r2SCAN meta-GGA gives H1 Li1 O3 Se1 in P2_12_12_1, No. 19 a vibrational free energy (600 K) of 2 meV/atom.
r2SCAN meta-GGA predicts that MnNi2Pt intermetallic in P4/mmm, No. 123 has a field gradient Vzz (Pt) of -1.68 ×10²¹ V/m² and a field gradient's asymmetry (Pt) of 0.00.
LAK gives LiI in Fm-3m (remark: without LO-TO splitting) a highest zone-center phonon frequency of 72 cm-1. When LiI (Fm-3m) is measured, the highest zone-centre phonon is 144 cm⁻¹ (film, far-infrared transmission).
r2SCAN meta-GGA gives ordered Mg0.5Cd0.5O in Cm, No. 8 a rms displacement at 298 K (O, a) of 0.094 Å, a rms displacement at 298 K (O, b) of 0.093 Å and a rms displacement at 298 K (O, c) of 0.092 Å.